{"formula": "TaVS5", "sg": "Pm, no. 6", "case": "at 6 GPa", "xc": "GGA-PBEsol", "net magnetic moment μ [μB per atom]": 0.00}
{"formula": "MgHg4S5", "sg": "I-4, no. 82", "case": "-1.5% uniaxial strain along [110]", "xc": "r2SCAN+rVV10", "calculated band gap [eV]": 0.49}
{"formula": "RuNiSi4", "sg": "R-3m, no. 166", "case": "at 2.5 GPa", "xc": "PET-OMAD-S (machine-learned potential)", "cell volume per atom [Å3/atom]": 13.7}
{"formula": "InGa3Al2N6", "sg": "P-4m2", "xc": "GGA-PBE", "remark": "doubtful", "reciprocal of the direction-averaged inverse hole effective mass [m_0]": 0.498}
{"formula": "GaBi", "sg": "F-43m, no. 216", "case": "on the lattice of GaSb", "xc": "GGA-PBE", "Hill shear modulus [GPa]": 22.27, "VRH-averaged elastic modulus E [GPa]": 59.31, "elastic constant C11 [GPa]": 77.61, "elastic constant C12 [GPa]": 49.24, "elastic constant C44 [GPa]": 30.14, "VRH Poisson's ratio": 0.332}
{"formula": "Sr2HfRuO6", "sg": "P4/mmm", "case": "-3% biaxial strain in the (110) plane", "xc": "GGA-PBE", "net magnetic moment μ [μB per atom]": 0.08}
{"formula": "MoNb7N8", "sg": "P2/m, no. 10", "xc": "GGA-PBEsol", "density of states within about 0.4 eV of the Fermi energy [states/eV per atom]": 0.489}
{"formula": "CsAgF2", "sg": "R-3m", "xc": "r2SCAN+D3(BJ)", "remark": "doubtful", "reciprocal of the direction-averaged inverse hole effective mass [m_0]": 2.843}
{"formula": "ZrHfN2", "sg": "Pmmn, no. 59", "case": "-2.25% uniaxial strain along [010]", "xc": "SCAN", "density of states within about 0.2 eV of the Fermi energy [states/eV per atom]": 0.242}
{"formula": "MgZn5O6", "sg": "P3m1, no. 156", "case": "+2% biaxial strain in the (0001) plane", "xc": "GGA-PBE", "cell volume per atom [Å3/atom]": 12.6}
{"formula": "SiC", "sg": "P-6m2, no. 187", "case": "+2.4% biaxial strain in the (0001) plane", "xc": "GFN1-xTB (tight binding)", "remark": "without LO-TO splitting", "maximum zone-center phonon frequency (no LO-TO splitting) [cm^-1]": 768, "experiment": "unstrained SiC (3C (zinc blende), F-43m): highest zone-centre phonon 797.5 cm⁻¹ (292 K, FTIR reflectance)"}
{"formula": "monoclinic LaBO3", "case": "-1% uniaxial strain along [001]", "xc": "PBE+D3", "reciprocal of the direction-averaged inverse hole effective mass [m_0]": 1.429, "ΔE vs. the undeformed cell [meV atom⁻¹]": 0.257, "axial stress under uniaxial loading (tensile positive) [GPa]": -0.654}